Al₂PAs (100) in Pmn2₁, slab thickness = 9.8 Å by PBEsol+D3(BJ) -> E_vac − E_VBM 5.51 eV
Sb₃SeS₂ in P1 by rev-vdW-DF2 -> V/N 27.3 Å³ per atom
MgZn₂S₃ in I4̄m2, neutral sulfur interstitial, 30 atoms per supercell by DD-PBE0 -> calculated maximum gap around the Fermi energy 3.984 eV, calculated electronic gap between occupied and empty levels 3.984 eV
RbCuZnS₂ in Cmme by PET-MAD-S 1.6 (machine-learned potential) -> shear modulus (VRH average) 10.01 GPa, aggregate Young's modulus Y (VRH) 26.56 GPa, maximum zone-centre phonon frequency ω_max of the modelled cell 390.1 cm⁻¹, polycrystalline Poisson's ratio ν (Hill average) 0.327, vL (polycrystal) 3.124 km s⁻¹, shear sound speed (polycrystalline) 1.585 km s⁻¹
MgZnSi₂P₄ in I4̄, tin substitutional on phosphorus, substitution level 1/16 by BEEF-vdW (remark: doubtful) -> calculated maximum gap around the Fermi energy 0.267 eV
PdAu7Ag4 in P-1, neutral Au vacancy (site 3 of 4), 24-atom cell, from the pure elements by r2SCAN+D3(BJ)-ATM (remark: doubtful: it includes the strain energy of another functional's geometry) -> E_f 0.99 eV
TaNO in C2/m, iridium substitutional on tantalum (next to 3 N and 3 O), substitution level 1/12 by HISS -> calculated maximum gap around the Fermi energy 2.350 eV, calculated electronic gap between occupied and empty levels 2.350 eV, total magnetic moment per cell 2 μB, largest atomic spin magnetic moment 0.808 μB [expt.: undoped TaNO (C2/m): optical gap 2.15 eV (roughly, at an unstated temperature)]
CaCu2AsSb in P3m1 by r²SCAN -> lattice parameter a 4.027 angstrom, c 7.541 angstrom, theoretical density 5.705 g/cm3, average distance from each atom to its closest neighbor 2.528 angstrom, avg. distance from Sb to its 4 NNs 2.600 angstrom